First-principles data

La2Ir3AuSi4 [P-4m2] by DFT-r2SCAN → average volume per atom 18.1 Å^3/atom
NaCl-type lutetium nitride by DFT-r2SCAN → average volume per atom 13.3 Å^3/atom; vs lab value: volume 13.53 Å³/atom (diffraction)
tetragonal Sc2Ru5ZnB2 [P4/mbm] by DFT-r2SCAN → average volume per atom 13.0 Å^3/atom
monoclinic Rb4Fe3F12 [C2/m] by r2SCAN+U → average volume per atom 15.1 Å^3/atom
SrMg2In4Al [R-3m] by DFT-r2SCAN → average volume per atom 25.8 Å^3/atom
CsCaInS3 [Cmcm] by r2SCAN+rVV10 → average volume per atom 29.5 Å^3/atom
tetragonal Rb4BiPu3O12 [I4/mmm] by DFT-r2SCAN → average volume per atom 16.3 Å^3/atom
EuRh2Si2 [I4/mmm] by DFT-r2SCAN → average volume per atom 17.1 Å^3/atom